{"compound": "ZrSe3 (zirconium triselenide)", "space_group": "P21/m", "measured": "a = 5.415, b = 3.753 Å (monoclinic quasi-1D ZrSe3, 300 K, powder XRD, on the paper's own axes)", "method": "PBEsol", "lattice parameter a [angstrom]": 5.350, "b-axis length [angstrom]": 3.721, "c [angstrom]": 9.501, "β [°]": 97.33}
{"compound": "delta-aluminium oxyhydroxide", "space_group": "Pmn21", "measured": "bulk modulus = 162.9 GPa (single crystal, Brillouin scattering)", "method": "r²SCAN", "B0 [GPa]": 175}
{"compound": "scheelite-type barium tungstate", "space_group": "I41/a", "measured": "refractive index = 1.84", "method": "BLYP", "remark": "of the electrons alone, at long wavelengths", "refr. index": 1.81, "Δn": 0.00516}
{"compound": "K2Mn(SO4)2·2H2O", "space_group": "P-1", "measured": "K2Mn(SO4)2(H2O)2 (phase not stated): formation enthalpy = -743.7 kcal/mol, or -1.697 eV/atom (298 K)", "method": "r²SCAN", "E_form [eV per atom]": -1.64}
{"compound": "vanadium aluminum carbide MAX phase", "measured": "shear modulus = 116 GPa, Young's modulus = 235 GPa, Poisson's ratio = 0.2 (211 MAX phase)", "method": "RPBE", "orientation-averaged shear modulus G [GPa]": 128, "isotropic Young's modulus [GPa]": 305, "ν_iso": 0.190, "stiffness matrix element C11 [GPa]": 324, "stiffness matrix element C12 [GPa]": 68.2, "stiffness matrix element C13 [GPa]": 95.4}
{"compound": "Y3Ga5O12", "space_group": "Ia-3d", "measured": "Debye temperature = 585 K (garnet, from elastic constants)", "method": "revPBE", "sound velocity, longitudinal [km s⁻¹]": 6.70, "transverse sound velocity [km s⁻¹]": 3.74, "θ_Debye [K]": 539}
{"compound": "Tl4CdI6", "space_group": "P4/mnc", "system": "structure from r2SCAN with the rVV10 vdW correction", "measured": "optical gap = 2.8 eV (at an unstated temperature)", "method": "r²SCANh", "calculated band gap [eV]": 2.82}
{"compound": "Li2EuGeS4", "space_group": "I-42m", "method": "r²SCANh", "calculated Eg (direct) [eV]": 1.47}